PBEsol+U gives RuVO4 in Cmmm (+0.5% biaxial strain in the (001) plane) a mean atomic volume of 10.1 Å³ per atom.

MACE-MPA-0 (machine-learned potential) gives tetragonal CoO6Sr2V in P4/mmm (at 16 GPa) a mean atomic volume of 10.6 Å³ per atom.

PET-OMat-S (machine-learned potential) gives orthorhombic ordered Ga0.5Al0.5As0.5Sb0.5 in Pmm2 a mean atomic volume of 26.8 Å³ per atom.

GFN1-xTB (tight binding) gives monoclinic C4CrTi4V in C2/m (-3.6% biaxial strain in the (001) plane) a mean atomic volume of 10.0 Å³ per atom.

PET-MAD-S 1.6 (machine-learned potential) predicts that Al3B5Ge in Amm2 has a mean atomic volume of 10.0 Å³ per atom.

PBE predicts that orthorhombic O4RuW in Cmmm (+2.4% biaxial strain in the (001) plane) has a mean atomic volume of 11.4 Å³ per atom.

PBE+U gives rhombohedral O4SiTi in R3m a mean atomic volume of 20.9 Å³ per atom.

PET-OMat-S (machine-learned potential) gives orthorhombic BaCoOSe in Cmcm a mean atomic volume of 21.7 Å³ per atom.

SevenNet-l3i5+D3(BJ) (machine-learned potential) gives trigonal ordered AlAs0.75Sb0.25 in P3m1 a mean atomic volume of 24.3 Å³ per atom.

PBE+U predicts that LiAgNi2F6 in Cmcm has a mean atomic volume of 11.6 Å³ per atom.

SevenNet-l3i5 (machine-learned potential) gives orthorhombic Ag6SbSn in Pmm2 (+2% biaxial strain in the (001) plane) a mean atomic volume of 19.9 Å³ per atom.

GFN1-xTB (tight binding) predicts that zinc-blende AlP in F-43m has a mean atomic volume of 21.5 Å³ per atom.

SevenNet-0 (machine-learned potential) gives LiKF2 in P4/mmm a mean atomic volume of 15.5 Å³ per atom.

In experiments on Sn (Fd-3m), the volume is 34.19 Å³/atom (diffraction). WC predicts that alpha-Sn in Fd-3m has a mean atomic volume of 34.8 Å³ per atom.

As measured, Cl3CsHg (Pm-3m) has a volume of 32.20 Å³/atom (diffraction). SCAN predicts that cubic Cl3CsHg has a mean atomic volume of 30.0 Å³ per atom.

PBEsol gives cubic ordered Hf0.75Ti0.25O2 in P-43m a mean atomic volume of 10.5 Å³ per atom.